trigonal TiSn2Se3Te3 (P3m1, no. 156) by r²SCAN+rVV10 → ΔEf -0.5 eV per atom
TiV2N (P4/nmm), on the lattice of ZrV2N by HSE → theoretical band-gap energy 0.0 eV
Ir2Pb (Pnma) by GGA-PBEsol → volume per atom 17 Å³ per atom
cubic VCuO3 (Im-3, no. 204), (111) in-plane biaxial strain of +1.6% by MACE-MPA-0 (machine-learned potential) (remark: doubtful: the cells may differ in a second way, such as a distortion that only some of them made, so their differences needn't come from the stated change) → volume per atom 10 Å³ per atom
rhombohedral Al3Ga3TlSb7 (R3m, no. 160) by HSE (remark: doubtful: it includes the strain energy of another functional's geometry) → ΔEf -0.2 eV per atom
rhombohedral USrCa2O6 (R-3, no. 148) by PBEsol+U+D4 (remark: without LO-TO splitting) → maximum zone-center phonon frequency (no LO-TO splitting) 720 cm-1
tetragonal Sn4LiNaCl10 (I422, no. 97) by WC → theoretical direct band gap 2.784 eV
tetragonal Sn2Ga4FeSc2 (I4/mmm, no. 139) by GGA-PBEsol (remark: doubtful) → N(E) within ~0.2 eV of EF 0.268 states/eV per atom
cubic SnCoIrMn (F-43m, no. 216), +2% strain applied along the [110] axis by CHGNet 0.3.0 (machine-learned potential) → energy difference ΔE with respect to the unstrained lattice -0.055 meV/atom, σ_uniaxial (tensile > 0) 0.269 GPa
tetragonal PbS (I4/mmm, no. 139) by GGA-PBEsol (remark: doubtful) → strong-absorption onset (α = 10 μm⁻¹) 0.945 eV, Im(ñ) at 589 nm 1.373
hexagonal InHf4C2Sb (P-6m2, no. 187) by rMS-RPBEl → N(E) within ~0.2 eV of EF 0.315 states/eV per atom
beta-Pu2O3, uniaxially strained by +3.6% along [11-20], zero transverse strain by r²SCAN → largest single-site spin moment (m_max) 4.365 μB, energy difference ΔE with respect to the unstrained lattice 13.62 meV/atom, σ_uniaxial (tensile > 0) 7.918 GPa; vs lab value: unstrained Pu2O3 (P-3m1): ordered moment = 0.6 μB (powder, for Pu, neutron diffraction below the Neel temperature of 19 K)
cubic ZnIrFeTi (F-43m, no. 216), ++−− spin pattern by MGGAC → magnetization M 0.0 Bohr magnetons per atom
orthorhombic Ni4CoMn (Pmmm, no. 47) by MACE-MPA-0 (machine-learned potential) (remark: without LO-TO splitting) → maximum zone-center phonon frequency (no LO-TO splitting) 238 cm-1
monoclinic AlGa2YN4 (C2/m, no. 12) by r²SCAN → theoretical direct band gap 2.394 eV
monoclinic Ge4SeTe3 (Pm, no. 6), -1.6% strain applied along the [100] axis by HSE12s → theoretical direct band gap 0.630 eV
hexagonal CuNi5 (P-6m2, no. 187), (0001) in-plane biaxial strain of -0.75% by r²SCAN → magnetization M 0.6 Bohr magnetons per atom
rhombohedral Ga2In5PSb6 (R3m, no. 160), (0001) in-plane biaxial strain of -2% by AM05 → theoretical band-gap energy 0.0 eV
Mo2IrO6 (P-3m1) by HSE (remark: not the ground state) → theoretical band-gap energy 0.0 eV
monoclinic PdAu5Ag4 (P2/m, no. 10) by EAM (force field) (remark: without LO-TO splitting) → maximum zone-center phonon frequency (no LO-TO splitting) 167 cm-1
orthorhombic tridymite (SiO2) (C2221), +1.6% biaxial strain in the (010) plane by HSE (remark: doubtful: two programs disagree under PBEsol) → εzz (z normal to the (010) plane) -0.357 %
orthorhombic AsInO3 (Pnma, no. 62) by Hartree-Fock → theoretical band-gap energy 10.7 eV
monoclinic C14H24Ge2 (C2/m, no. 12), at 1 GPa by LDA → theoretical band-gap energy 4.4 eV
Sn2Ge2SeSTe2 (Pm), at 3 GPa by GGA-PBEsol → volume per atom 24 Å³ per atom